We ran r²SCAN on an O_N center (site 7 of 8) in ordered In0.25Ga0.25Al0.5N (P3m1) (1 in 24) and found that its length of lattice vector a is 3.216 Å, its c-axis lattice parameter is 21.24 Å, its ⟨d⟩ from the doped site to its 4 NNs is 2.077 Å and its change in average atomic volume is 0.093 %.

When VCuAl (P4/nmm, #129) is calculated with r²SCAN, the length of lattice vector a is 3.066 Å and the c-axis lattice parameter is 8.436 Å.

When titanium at the scandium position (next to 5 Cl and 1 Co) in Sc$_7$CoCl$_{12}$ (R$\bar{3}$, #148) (1 out of 14) is calculated with HSE, the length of lattice vector a is 13.28 Å, the c-axis lattice parameter is 9.248 Å, the ⟨d⟩ from the doped site to its 6 NNs is 2.592 Å and the change in average atomic volume is -0.880 %.

When Y$_{10}$In$_3$Sn$_3$ (P$\bar{6}$2m, #189) is calculated with r²SCAN, the length of lattice vector a is 8.965 Å and the c-axis lattice parameter is 6.693 Å.

When aluminum at the nickel position in Ti$_3$Ni (Imm2, #44) (with 20% aluminum) is calculated with r²SCAN, the length of lattice vector a is 2.904 Å, the b is 8.975 Å, the c-axis lattice parameter is 4.801 Å, the ⟨d⟩ from the doped site to its 6 NNs is 2.653 Å and the change in average atomic volume is 1.699 %.

When lead at the scandium position (site 2 of 2) in Y$_2$Sc$_2$GaN$_5$ (R3m, #160) (1 out of 6) is calculated with r²SCAN, the length of lattice vector a is 3.312 Å, the c-axis lattice parameter is 39.71 Å, the ⟨d⟩ from the doped site to its 6 NNs is 2.463 Å and the change in average atomic volume is 2.611 %.

We ran r²SCAN on La$_5$SiTe$_4$ (I4/m, #87) and found that its length of lattice vector a is 10.22 Å and its c-axis lattice parameter is 6.447 Å.

When gallium at the indium position in Ca$_2$Zn$_3$In (Cm, #8) (1 out of 4) is calculated with r²SCAN, the length of lattice vector a is 10.68 Å, the b is 4.550 Å, the c-axis lattice parameter is 7.374 Å, the ⟨d⟩ from the doped site to its 10 NNs is 2.992 Å and the change in average atomic volume is -1.744 %.

We ran HSE on RbMgMnCl6 (C2) and found that its length of lattice vector a is 6.598 Å, its b is 10.78 Å, its c-axis lattice parameter is 7.415 Å, its ρ is 2.379 g/cc, its average nearest-neighbor distance is 2.447 Å and its interaxial angle β in the conventional cell is 92.25 deg.

We ran r²SCAN on RbTi$_5$Se$_8$ (C2/m, #12) and found that its length of lattice vector a is 19.01 Å, its b is 3.634 Å and its c-axis lattice parameter is 9.182 Å.

When fluorine at the oxygen position (3-fold site) in CsOsNO$_3$ (Pnma, #62) (1 out of 12) is calculated with r²SCAN, the length of lattice vector a is 8.381 Å, the b is 7.290 Å, the c-axis lattice parameter is 8.111 Å, the average nearest-neighbor distance at the doped site is 1.947 Å and the change in average atomic volume is 0.003 %.

When TaIr (Pmma, #51) is calculated with r²SCAN, the length of lattice vector a is 13.78 Å, the b is 2.862 Å and the c-axis lattice parameter is 4.826 Å. Experimentally, it has a = 13.661, b = 2.83, c = 4.803 Å (diffraction, on the paper's own axes).